Computed values

With optB88-vdW, we obtain for BaAl2ZrO6 (P4/mmm) a volume of 10.6 Å³/atom. With r2SCAN+D3(BJ), we obtain for 1T-niobium diselenide (uniaxial strain ∥ [11-20]: -2.4%) a volume of 21.6 Å³/atom. Experimentally, unstrained NbSe2 (P-6m2) has a volume of 22.24 Å³/atom (diffraction). With PET-OMat-S (machine-learned potential), we obtain for Sc2Co3Si (P63/mmc) a volume of 13.6 Å³/atom. Experiment gives it a volume of 13.96 Å³/atom (diffraction). With PET-OMat-S (machine-learned potential), we obtain for Ti2NbCu6Al3 (P4/mmm) (biaxially strained by -1.5% in the (001) plane) a volume of 13.8 Å³/atom.